Calculations on rhombohedral LaFeO3 (space group R-3c) with optB86b-vdW yield a net magnetic moment μ of 0.68 μB/atom. In experiments on LaFeO3 (orthorhombic perovskite, Pnma), the saturation moment per atom is 0.0088 μB (single crystal, in a saturating field, weak ferromagnetic moment of canted antiferromagnet, bulk).

With r2SCAN meta-GGA, we obtain for Fe1 Ga2 Te4 (space group P4̄2m) (remark: not the ground state) a net magnetic moment μ of 0.57 μB/atom.

With HSE06 hybrid DFT, we obtain for Mg1 O3 V1 (space group Cmcm) (+1.6% biaxial strain in the (100) plane) a net magnetic moment μ of 0.20 μB/atom.

With WC, we obtain for Dy1 Mn2 Si2 (space group I4/mmm) a net magnetic moment μ of 0.97 μB/atom. Measurements on it find a saturation moment per atom of 1.31 μB (ThCr2Si2 type, powder, 4.2 K, at 20 kOe, Faraday method).

With LC-ωPBE, we obtain for Sr2CoZnO2Se2 (space group P3m1) (-1.5% uniaxial strain along [11-20]) (remark: not the ground state) a net magnetic moment μ of 0.38 μB/atom.

With r2SCAN meta-GGA, we obtain for Cr1 Ge1 S1 Te1 (space group R3̄m) (remark: doubtful: it relaxed to a cell whose proportions differ from the given one's by over 8%) a net magnetic moment μ of 1.00 μB/atom.

Calculations on Ag1 Au1 Ni2 (space group Fm3̄m) (on the lattice of Ni2AuSn) with DFT-LDA yield a net magnetic moment μ of 0.10 μB/atom.

Calculations on L10-ordered IrMn (+2.25% uniaxial strain along [001], other dimensions held) with DFT (PBEsol) yield a net magnetic moment μ of 0.00 μB/atom.

Calculations on Co1 Ge1 Ir1 Mn1 (space group F4̄3m) (at 3 GPa) with SCAN yield a net magnetic moment μ of 1.25 μB/atom.

With r2SCAN meta-GGA, we obtain for Ti1 V1 Zr2 (space group F4̄3m) (remark: doubtful) a net magnetic moment μ of 0.17 μB/atom.

With DFT-LDA, we obtain for Gd2 In3 La1 (space group P4/mmm) a net magnetic moment μ of 2.43 μB/atom.

Calculations on FeCo3Pt2 (space group P2/m) with DFT (PBEsol) yield a net magnetic moment μ of 1.41 μB/atom.

With DFT-LDA, we obtain for Co2 Cu1 Mn1 N1 (space group P4/mmm) a net magnetic moment μ of 0.63 μB/atom.

Calculations on TiRhCuGa (space group F-43m) (on the lattice of TiRhCuSn) with r2SCAN meta-GGA yield a net magnetic moment μ of 0.00 μB/atom.

Calculations on ScMnRh2 (space group P4/mmm) with HSE12s yield a net magnetic moment μ of 1.21 μB/atom.

With r2SCAN meta-GGA, we obtain for Fe1 Ga2 Se4 (space group I4̄) a net magnetic moment μ of 0.57 μB/atom.

With r2SCAN meta-GGA, we obtain for spinel MgV₂O₄ (remark: not the ground state) a net magnetic moment μ of 0.57 μB/atom.

With HSE06 hybrid DFT, we obtain for CsCl-type CoSi (space group Pm3̄m) a net magnetic moment μ of 0.48 μB/atom.

Calculations on VWS4 (space group Amm2) with r2SCAN+SOC yield a net magnetic moment μ of 0.16 μB/atom.

With DFT-LDA, we obtain for B2 Fe1 O6 Y1 (space group R3̄) (remark: not the ground state) a net magnetic moment μ of 0.50 μB/atom.

Calculations on Cr1 Hf2 N1 (space group P3̄m1) with DFT (PBEsol) yield a net magnetic moment μ of 0.00 μB/atom.

With HSE06 hybrid DFT, we obtain for hexagonal Co₃N a net magnetic moment μ of 1.51 μB/atom.

With HSE06 hybrid DFT, we obtain for Mn2 Si2 Y1 (space group I4/mmm) (on the lattice of ScMn2Si2) a net magnetic moment μ of 1.54 μB/atom.

With MS2, we obtain for Ni5Cd (space group P4/mmm) a net magnetic moment μ of 0.54 μB/atom.

With r2SCAN meta-GGA, we obtain for Ni1 Pd3 Zn2 (space group P4/mmm) a net magnetic moment μ of 0.15 μB/atom.

With HSE12, we obtain for ErPtP (space group F-43m) a net magnetic moment μ of 1.00 μB/atom.

Calculations on Fe2 Ni1 Pb1 (space group F4̄3m) with DFT (PBEsol) yield a net magnetic moment μ of 1.32 μB/atom.

Calculations on Ir3 Mn1 (space group P2/m) with PBEsol+SOC yield a net magnetic moment μ of 0.00 μB/atom.

With PBEsol+U+D4, we obtain for Al1 Er1 O3 (space group R3̄c) a net magnetic moment μ of 0.60 μB/atom.

Calculations on L12 Ni3Fe (space group Pm-3m) with r2SCAN meta-GGA yield a net magnetic moment μ of 1.32 μB/atom. Experimentally, Ni3Fe (Pm-3m) has a saturation moment per atom of 1.183 μB (magnetic induction).

With WC, we obtain for Al1 F5 Mn1 (space group Immm) (+2.4% biaxial strain in the (100) plane) a net magnetic moment μ of 0.71 μB/atom.

With DFT-LDA, we obtain for MnFeInGa (space group Pmmm) (-1% biaxial strain in the (010) plane) a net magnetic moment μ of 1.41 μB/atom.